compound, symmetry, case, functional, remark, result, experiment
In4BaGe2Si, "P4/mmm, tetragonal", on the lattice of BaMg4Ge2Si, PBEsol+D3(BJ), -, density of states within about 0.2 eV of the Fermi level 0.532 states/eV per atom, -
GaPSSe3, "P1, triclinic", -, AM05, -, bulk modulus 21 GPa, -
In3Ti5, "Cmmm, orthorhombic", -, HSE06 hybrid DFT, without LO-TO splitting, highest zone-center phonon 274 cm⁻¹, -
SnGaTi4, "P-6m2, hexagonal", -, r2SCAN+SOC, -, density of states within about 0.2 eV of the Fermi level 0.908 states/eV per atom, -
AgZn2Nb, "P4/mmm, tetragonal", -, PET-OMAD-S (machine-learned potential), without LO-TO splitting, highest zone-center phonon 222 cm⁻¹, -
Mo9VTi2, "Immm, orthorhombic", -, r2SCAN meta-GGA, -, formation energy -0.11 eV per atom, -
Hg2Cd2S3Se, "Pmm2, orthorhombic", -, GGA-PBEsol, without LO-TO splitting, highest zone-center phonon 272 cm⁻¹, -
GaAl3BAs5, R3m, -2.25% biaxial strain in the (0001) plane, GFN1-xTB (tight binding), -, "energy relative to the unstrained cell 9.743 meV/atom; mean in-plane stress, positive in tension -3.502 GPa", -
In2CO, "I-42d, tetragonal", -, SevenNet-0 (machine-learned potential), without LO-TO splitting, highest zone-center phonon 609 cm⁻¹, -
BiPb2Ba4AsSb2, "Pm, monoclinic", on the lattice of Ba4Hg2BiAsSb2, PET-MAD-S 1.6 (machine-learned potential), without LO-TO splitting, highest zone-center phonon 166 cm⁻¹, -
Au2BaP2, "I4/mmm, tetragonal", -, PET-OMAD-S (machine-learned potential), -, formation energy -0.50 eV per atom, -
Zn2HgS3, "R3m, rhombohedral", -, GGA-PBEsol, -, electron effective mass 0.10 electron masses, -
ScCsGeBr3Cl3, "P1, triclinic", -, r2SCAN meta-GGA, -, computed band gap 3.22 eV, -
Al4CdP4Te, "R3m, rhombohedral", -, GGA-PBEsol, -, shear modulus (Hill average) 33.35 GPa; Young's modulus (Hill average) 87.14 GPa; elastic constant C11 128.9 GPa; elastic constant C12 48.87 GPa; elastic constant C13 42.58 GPa; elastic constant C33 149.8 GPa, -
WCaO4, "I4_1/a, tetragonal", -, HSE06 hybrid DFT, -, volume 13.2 Å³ per atom, "volume = 13.02 Å³/atom (298 K, diffraction)"
Rh2Ru7, "P-31m, trigonal", -, GGA-PBEsol, -, phonon-limited resistivity at 300 K 12.9 μΩ cm, -